DFT results

SrAlH4Cl (P3m1) was studied in r2SCAN, where its cell volume per atom equals 14.1 Å³/atom. In the lab, K2Mg2(SO4)3 (P213) shows a volume of 12.84 Å³/atom (diffraction). langbeinite (sulfate of potash magnesia) was studied in r2SCAN, where its cell volume per atom equals 12.8 Å³/atom. ZnIn2Al2O7 (R3m) was studied in r2SCAN, where its cell volume per atom equals 11.1 Å³/atom. Within r2SCAN, Ti₃NiCu₂ (P4/mmm, tetragonal) is found to have a cell volume per atom of 14.1 Å³/atom. In experiments on CrCl3 (P3212), the volume is 22.60 Å³/atom (diffraction). Within r2SCAN+rVV10, rhombohedral chromium(III) chloride is found to have a cell volume per atom of 22.1 Å³/atom. In the lab, GaAsO4 (P3121) shows a volume of 13.61 Å³/atom (173 K, diffraction). Within r2SCAN, alpha-quartz-type GaAsO4 (P3121) is found to have a cell volume per atom of 13.7 Å³/atom. Cu₃PO₄ (copper(I) phosphate) (C2/c, monoclinic) was studied in r2SCAN, where its cell volume per atom equals 11.5 Å³/atom. Experimentally, SrBe2N2 (I4/mcm) has a volume of 11.93 Å³/atom (diffraction). SrBe₂N₂ (I4/mcm, tetragonal) was studied in r2SCAN, where its cell volume per atom equals 11.8 Å³/atom. Within PBE, Cs₄Pt₈Cd₃Zn (P2/m, monoclinic) is found to have a cell volume per atom of 30.7 Å³/atom. ordered In₀.₅Al₀.₅Se (I4/mcm, tetragonal) was studied in r2SCAN, where its cell volume per atom equals 26.0 Å³/atom. BaIrP (P2₁3, cubic) was studied in r2SCAN+rVV10, where its cell volume per atom equals 22.6 Å³/atom. SrLa₂Cu₆ (P6/mmm, hexagonal) was studied in r2SCAN, where its cell volume per atom equals 21.2 Å³/atom. In experiments on YRh (Pm-3m), the volume is 19.77 Å³/atom (diffraction). B2 YRh was studied in PBE, where its cell volume per atom equals 20.2 Å³/atom. Within r2SCAN+rVV10, Ba₂TeI₃ (P-1, triclinic) is found to have a cell volume per atom of 42.6 Å³/atom. Within r2SCAN, CuCr₂O₇ (copper dichromate) (C2/c, monoclinic) is found to have a cell volume per atom of 15.4 Å³/atom. Within r2SCAN, Tl₄UO₅ (I4/m, tetragonal) is found to have a cell volume per atom of 19.7 Å³/atom. CsLiSc₂O₄ (R3m, rhombohedral) was studied in r2SCAN, where its cell volume per atom equals 13.6 Å³/atom. Within r2SCAN, Na₂BaV₄N₈ (I4/mmm, tetragonal) is found to have a cell volume per atom of 13.5 Å³/atom. When PtP2 (Pa-3) is measured, the volume is 15.40 Å³/atom (diffraction). pyrite-type platinum diphosphide (Pa-3, cubic) was studied in HSE06+D3, where its cell volume per atom equals 14.9 Å³/atom. BeSiO3 (Aem2) was studied in PBEsol, where its cell volume per atom equals 10.6 Å³/atom. Within r2SCAN, LuScN2 (R-3m) is found to have a cell volume per atom of 12.3 Å³/atom. Within r2SCAN, Gd₇Y₃Pd₆ (P-62m, hexagonal) is found to have a cell volume per atom of 24.7 Å³/atom. La₂Cu₂Ag (I4/mmm, tetragonal) was studied in PBE, where its cell volume per atom equals 23.7 Å³/atom. Within r2SCAN, HoRhSi₃ (I4mm, tetragonal) is found to have a cell volume per atom of 16.7 Å³/atom.